Calculated properties

With HSEsol, we obtain for rhombohedral Ga3AlP4 (space group R3m, rhombohedral) (-1.6% uniaxial strain along [0001]) a calculated energy gap of 2.00 eV. Calculations on Fe5Ni (space group P4/mmm) (+1.5% uniaxial strain along [001]) with DFT (PBEsol) (remark: not the ground state) yield a calculated energy gap of 0.00 eV. Calculations on orthorhombic Ta2Ti2Ir3Rh (space group Fmmm, orthorhombic) with DFT-LDA yield a calculated energy gap of 0.00 eV. Calculations on monoclinic NaAsS2 (space group Cc, monoclinic) with B1WC yield a calculated energy gap of 2.50 eV. In experiments on NaAsS2 (P21/c), the band gap is 2.23 eV.